formula; symmetry; system; observed; functional; remark; result
Co2C; Pnnm; -2.25% (001) biaxial strain, out-of-plane dimension fixed; -; r²SCAN; -; "density of states within about 0.2 eV of the Fermi level 0.813 states/eV per atom; energy relative to the unstrained cell 18.89 meV/atom; mean in-plane stress, positive in tension -16.24 GPa"
purple plague (AuAl2); Fm-3m; -; -; LDA; -; "density of states within about 0.2 eV of the Fermi level 0.303 states/eV per atom; mean Fermi velocity 10.91 10⁵ m/s"
Au5V3; Amm2; fixed V3Ir5 cell; -; r²SCAN; doubtful; "density of states within about 0.2 eV of the Fermi level 0.635 states/eV per atom; spin polarisation near the Fermi level 31.77 %; largest spin moment on one atom 1.872 μB"
CuSc2Mg2; I4/mmm; uniaxial [100] strain of -1%; -; HSE06; -; density of states within about 0.2 eV of the Fermi level 0.414 states/eV per atom
PdBaAs; P-6m2; -; -; AM05; -; "density of states within about 0.2 eV of the Fermi level 0.673 states/eV per atom; mean Fermi velocity 4.187 10⁵ m/s"
TiNiCuIn; F-43m; -; -; HSEsol; -; "density of states within about 0.2 eV of the Fermi level 0.321 states/eV per atom; mean Fermi velocity 4.544 10⁵ m/s; shear modulus (Hill average) 58.65 GPa; Young's modulus (Hill average) 156.7 GPa; elastic constant C11 200.7 GPa; elastic constant C12 138.4 GPa"
Al2GaSb3; Immm; -; -; r²SCAN; -; density of states within about 0.2 eV of the Fermi level 0.324 states/eV per atom
Pb2PdLaSi; I4mm; -; -; r²SCAN; -; density of states within about 0.2 eV of the Fermi level 0.262 states/eV per atom
Al2Zn2La; P4/mmm; fixed SrZn2Al2 cell; -; HSE06; -; density of states within about 0.2 eV of the Fermi level 0.211 states/eV per atom
ZrTi2Se6; R-3; +4.5% biaxial strain in the (0001) plane, other dimensions held; -; GFN1-xTB (tight binding); doubtful: it relaxed to a cell whose proportions differ from the given one's by over 8%; "density of states within about 0.2 eV of the Fermi level 2.018 states/eV per atom; energy relative to the unstrained cell 28.77 meV/atom; mean in-plane stress, positive in tension 4.385 GPa"
AlScGa; P63/mmc; -; -; LDA; -; density of states within about 0.2 eV of the Fermi level 0.698 states/eV per atom
MoTi5; Cmmm; -; -; WC; -; density of states within about 0.2 eV of the Fermi level 1.424 states/eV per atom
C54-TiSi2; -; ε = +2.4% along [001], all other strain components zero; unstrained TiSi2 (Fddd): plasma energy 4.2 eV (Drude fit to optical constants); GGA-PBEsol; -; "density of states within about 0.2 eV of the Fermi level 0.387 states/eV per atom; Drude plasma energy (mean over directions) 5.071 eV; resistivity times mean free path, ρλ (mean over directions) 12.01 10⁻¹⁶ Ω m²; uniaxial stress, positive in tension 9.226 GPa"
VHf2CN2; Imm2; -; -; HSE06; "not the ground state; doubtful"; density of states within about 0.2 eV of the Fermi level 0.364 states/eV per atom
HfPdNi; I4mm; -; -; r²SCAN; -; "density of states within about 0.2 eV of the Fermi level 0.669 states/eV per atom; mean Fermi velocity 3.829 10⁵ m/s; Drude plasma energy (mean over directions) 4.732 eV; Drude plasma energy (in the basal plane) 5.264 eV; Drude plasma energy (along c) 3.428 eV; resistivity times mean free path, ρλ (mean over directions) 10.49 10⁻¹⁶ Ω m²"
LiAuNb; Cmme; at a pressure of 3 GPa; -; GGA-PBEsol; -; density of states within about 0.2 eV of the Fermi level 0.479 states/eV per atom